formula & space group & method & V/N [Å³ per atom] & observed \\
\hline
Mn3Cu2Be11 & Pm-3m & r2SCAN & 9 & - \\
VNi3P3 & Pnma & r²SCAN+rVV10 & 12 & - \\
TaGe$_{9}$ & P$\bar{3}$1m & r2SCAN & 20 & - \\
BaZrNbSe5 & P1 & r2SCAN & 29 & - \\
Th$_{5}$Fe$_{4}$OsC$_{5}$H$_{5}$ & P4$_{2}$/m & r2SCAN & 13 & - \\
Ga2TiO2 & P2/m & r2SCAN & 15 & - \\
Ra$_{4}$AcThMo$_{2}$O$_{12}$ & Cc & HSE06 & 17 & - \\
Be$_{2}$CON$_{2}$ & Cmc2$_{1}$ & r²SCAN+rVV10 & 6 & - \\
Ti$_{11}$MnO$_{4}$ & P6$_{3}$/mmc & r2SCAN & 13 & - \\
Cu$_{5}$ScO$_{4}$ & P2$_{1}$/c & r2SCAN & 13 & - \\
Ni12OsTa7Te12 & P2/m & r²SCAN+rVV10 & 20 & - \\
CoPo$_{2}$ & P$\bar{3}$m1 & r²SCAN+rVV10 & 25 & - \\
Ge2Te & Pmma & r²SCAN+rVV10 & 28 & - \\
FeGeF7 & P21/m & r²SCAN+U+rVV10 & 13 & - \\
ZrMnP$_{2}$S & P2$_{1}$/m & r²SCAN+rVV10 & 16 & - \\
Nb$_{2}$In & P$\bar{3}$m1 & r2SCAN & 19 & - \\
CrMn$_{3}$Ga$_{2}$ & P4mm & PBEsol & 12 & - \\
Na$_{3}$BP$_{2}$O$_{8}$ & C2/c & r2SCAN & 12 & volume = 11.78 Å³/atom (diffraction) \\
Sr$_{4}$CoFeN$_{4}$ & Cm & r2SCAN & 18 & - \\
Zn$_{2}$CoO$_{4}$ & I$\bar{4}$2d & r²SCAN+U & 12 & - \\
Al(OH)F2 & I41/amd & HSE06 & 12 & - \\
Ti2MnNiSi2 & Pmn21 & r²SCAN+rVV10 & 13 & - \\
MnGa$_{3}$O$_{6}$ & C2/m & r²SCAN+U & 10 & - \\
InAlO & Imma & r2SCAN & 17 & - \\